revPBE gives the (0001) surface of Rh3Si2 [P-3m1] (20.2 Å film) a DOS within ~0.2 eV of E_F of 0.408 states/eV per atom.
PBE+D3(BJ) predicts that SnSSe [P21/m] has a theoretical VBM–CBM gap of 0.77 eV. As measured, SnSSe (alloy, P-3m1) has a band gap of 1.59 eV (nanostructure, diffuse reflectance).
vdW-DF gives the (001) face of CoCuTe4 [P21/c, no. 14] (12.7 Å thick) a vacuum work function of 4.65 eV.
PET-MAD-S 1.6 (machine-learned potential) gives GaAlAs2 [Pmn21] an average volume per atom of 22.9 Å³ per atom.
MACE-MPA-0+D3(BJ) (machine-learned potential) gives YScTa2O8 [P2, no. 3] a bulk modulus of 133 GPa.
DFT-PBEsol gives Tl8C4Te2SeS [R3m] a mass per unit volume of 8.517 g/cm3, a mean distance to the closest neighbouring atom of 2.402 Å, a lattice parameter a of 4.021 Å, a unit-cell parameter c of 85.59 Å, a mean separation ⟨d⟩ between selenium and its 4 closest neighbors of 2.781 Å and a mean separation ⟨d⟩ between sulfur and its 4 closest neighbors of 2.689 Å.
RPBE gives the (110) surface of Mn2CdSi [P4/mmm] (7.7 Å film) a total magnetic moment per atom of 1.33 Bohr magnetons per atom.
DFT (LDA) predicts that a neutral Zr-on-Ti antisite in ZrTiSe4 [P2/m] (24-atom cell) has a DOS within ~0.4 eV of E_F of 0.257 states/eV per atom.
PET-OMat-S (machine-learned potential) predicts that Pt4Si3Ge [Pm, no. 6] has an E_form of -0.61 eV atom⁻¹.
DFT-HSE06 predicts that GeSSe [Cc, no. 9] has a theoretical largest energy gap near the Fermi level of 3.019 eV and a theoretical highest occupied to lowest unoccupied eigenvalue gap of 3.019 eV.
r2SCAN+rVV10 gives substitutional In on the Nb site (site 2 of 2) in Nb2WMoS8 [Pmm2, no. 25] (sublattice concentration 1/4) an energy of substitution of 4.19 eV.
DFT-PBEsol predicts that substitutional Ti on the vanadium site (5-fold site) in AlVC2 [P3m1, no. 156] (+2% biaxial strain in the (0001) plane (indexed on the ordered cell), 1 in 8) has an energy of substitution of -0.54 eV.
DFT-PBEsol gives a neutral Zr-site vacancy in monoclinic zirconia (24-site supercell) an average outward displacement of the defect's nearest neighbors of 0.217 Å and a displacement d_max of the most displaced host atom of 0.754 Å.
DFT-HSE06 predicts that the (11-20) surface of InGaMgO4 [R3m] (8.4 Å film) has a theoretical VBM–CBM gap of 3.35 eV.
DFT-PBEsol gives TiAl2 [Cmmm] a lattice parameter a of 3.900 Å, a b of 12.05 Å, a unit-cell parameter c of 3.972 Å, a mass per unit volume of 3.622 g/cm3, a mean distance to the closest neighbouring atom of 2.710 Å and a shortest interatomic distance d_min of 2.695 Å. Experiment gives it a = 3.959, b = 12.094 Å (diffraction, on the paper's own axes). Experiment gives TiAl2 (I41/amd) a density of 3.512 g/cm³ (X-ray density).
DFT-PBEsol gives rock-salt InP [Fm-3m] a DOS within ~0.2 eV of E_F of 0.550 states/eV per atom and a mean Fermi velocity ⟨v_F⟩ of 7.348 10⁵ m/s.
revPBE+D3(BJ) predicts that the neutral Zn self-interstitial in NaZnAs [P4/nmm, no. 129] (24-atom supercell, referenced to the pure elements) (remark: doubtful: it includes the strain energy of another functional's geometry) has a formation energy of 1.89 eV.
RPBE predicts that YScAl2N4 [I-4m2, no. 119] (remark: doubtful) has an electron effective mass m* of 0.38 mₑ.
MACE-MPA-0+D3(BJ) (machine-learned potential) gives HfGe5N4O6 [Cm] an E_form of -1.26 eV atom⁻¹.
DFT-r2SCAN predicts that a neutral Te-site vacancy (site 7 of 9) in a sheet of Bi5SbTe9 (30-site supercell) has a thickness t measured between outermost atomic centres of 7.547 Å, an average outward displacement of the defect's nearest neighbors of -0.116 Å and a displacement d_max of the most displaced host atom of 0.443 Å.
DFT-PBE gives substitutional Ta on the W site in WMoO6 [P4mm, no. 99] (sublattice concentration 1/4) (remark: doubtful) a net spin magnetic moment per cell of 0.008 μB and a largest local magnetic moment (spin contribution) of 0.002 μB.
DFT-PBEsol gives a neutral O-site vacancy (next to 1 Nb) in ScPb2NbO6 [Amm2, no. 38] (30-site supercell) a displacement d_max of the most displaced host atom of 0.444 Å.
vdW-DF-cx gives the (001) surface of ZrGeO4 [I41/a] (5.3 Å film) a theoretical E_g (direct) of 3.792 eV.
DFT-PBEsol gives an isolated sheet of LuTlPI [R3m, no. 160] (layer number N = 1) (remark: doubtful) an E_vac − E_CBM of 3.24 eV.